Simulation summary

With r2SCAN, we obtain for Zn incorporated on the Al sublattice (Zn_Al) in AlPd2Ba (space group R-3m) (1 of 8 replaced) an a-axis lattice constant of 4.397 Å, a c-axis lattice parameter of 17.00 Å, an average of the 6 shortest interatomic distances from the doping site of 2.605 Å and a relative change in volume per atom of -0.218 %.

With r2SCAN, we obtain for Te incorporated on the Se sublattice (Te_Se) (next to 2 Cd and 2 Zn) in Zn3CdSe4 (space group Amm2) (1 of 16 replaced) an a-axis lattice constant of 4.094 Å, a unit-cell parameter b of 8.237 Å, a c-axis lattice parameter of 11.65 Å, an average of the 4 shortest interatomic distances from the doping site of 2.660 Å and a relative change in volume per atom of 1.473 %.

Calculations on SnWMoS6 (space group Cm) with HSE06+D3 yield an a-axis lattice constant of 16.03 Å, a unit-cell parameter b of 3.267 Å, a c-axis lattice parameter of 7.235 Å, a ρ of 5.531 g/cm3, a mean nearest-neighbour distance of 2.416 Å and an angle between the a and c axes of the conventional cell of 110.6 deg.

Calculations on rhombohedral MoB2 with r2SCAN yield an a-axis lattice constant of 3.013 Å and a c-axis lattice parameter of 20.88 Å. Experiment gives it a = 3.01 Å (synchrotron XRD at 0.3 GPa).